{"compound": "LiMnPO₄", "space_group": "I4̄", "method": "PBEsol", "maximum spin magnetic moment on a single atom [Bohr magnetons]": 4.426, "total energy with respect to the Pnma structure [meV per atom]": 17.45, "measured": "LiMnPO4 (olivine, Pnma): ordered moment = 4.29 μB (for Mn)"}
{"compound": "GeBr4", "space_group": "P21/c", "method": "rev-vdW-DF2", "volume [Å3/atom]": 34.3, "measured": "volume = 34.68 Å³/atom (93 K, diffraction)"}
{"compound": "SiGe₃", "space_group": "P3m1", "method": "PBEsol", "density [g/cm3]": 4.645, "⟨dNN⟩ [Å]": 2.417, "lattice parameter a [Å]": 3.948, "lattice constant c [Å]": 19.55, "average Si-site bond length (4 nearest neighbors) [Å]": 2.412}
{"compound": "In₂GaAlN₄", "space_group": "Pm", "system": "+2% uniaxial strain along [010], other dimensions held", "method": "HSE06@PBE", "calculated direct band gap [eV]": 1.633}
{"compound": "TiO₂", "space_group": "P3₁21", "method": "PBEsol", "calculated band gap Eg [eV]": 3.39, "measured": "TiO2 (anatase, I41/amd): band gap = 3.2 eV (bulk)"}
{"compound": "TaNbP₂", "space_group": "Imm2", "system": "Imm2 order with 50% unlike pairs", "method": "SevenNet-0 (machine-learned potential)", "energy relative to the Imm2 ordering with 33% unlike pairs [meV per atom]": -0.805}
{"compound": "GeBi₄Te₇", "space_group": "P3̄m1", "system": "+4.5% shear strain between [11-20] and [1-100]", "method": "GFN1-xTB (tight binding)", "ΔE vs. the undeformed cell [meV per atom]": 4.994, "τ [GPa]": 1.202}
{"compound": "Zn₄Te₃S", "space_group": "Cm", "method": "PBEsol", "enthalpy of formation [eV per atom]": -0.45}
{"compound": "YTaO₄", "space_group": "P4̄m2", "method": "HSE06", "calculated band gap Eg [eV]": 3.88, "measured": "YTaO4 (phase not stated): optical gap = 5.1 eV (absorbance spectrum)"}
{"compound": "HfSiC₂", "space_group": "R3m", "method": "LDA", "remark": "without LO-TO splitting", "top zone-centre optical mode [cm-1]": 791}
{"compound": "Ge2SbGaTe5", "space_group": "P3m1", "system": "+2.4% biaxial strain in the (0001) plane, other dimensions held", "method": "rev-vdW-DF2", "ΔE vs. the undeformed cell [meV per atom]": 9.319, "mean in-plane stress (negative in compression) [GPa]": 2.113}
{"compound": "Zn₈S₅Se₃", "space_group": "P3m1", "system": "-1% uniaxial strain along [1-100]", "method": "r2SCAN", "hole eff. mass (directional harmonic avg.) [m_0]": 0.467, "ΔE vs. the undeformed cell [meV per atom]": 0.658, "σ_uniaxial (tensile > 0) [GPa]": -0.939}
{"compound": "PbZnTe₂", "space_group": "P3m1", "method": "HSE06@PBE", "calculated direct band gap [eV]": 1.786}
{"compound": "Cu2O", "space_group": "Pn-3m", "system": "+2.4% biaxial strain in the (001) plane", "method": "RPBE", "ΔE vs. the undeformed cell [meV per atom]": 2.171}
{"compound": "CsGaF₄", "space_group": "I4̄m2", "method": "r2SCAN", "elastic-constant Debye temperature TD [K]": 182.3}
{"compound": "CrNbN₂", "space_group": "P6̄m2", "system": "spins ferromagnetic", "method": "r2SCAN+rVV10", "DOS within ~0.4 eV of EF [states/eV per atom]": 0.506, "spin polarization around the Fermi energy [%]": 74.08, "maximum spin magnetic moment on a single atom [Bohr magnetons]": 1.014}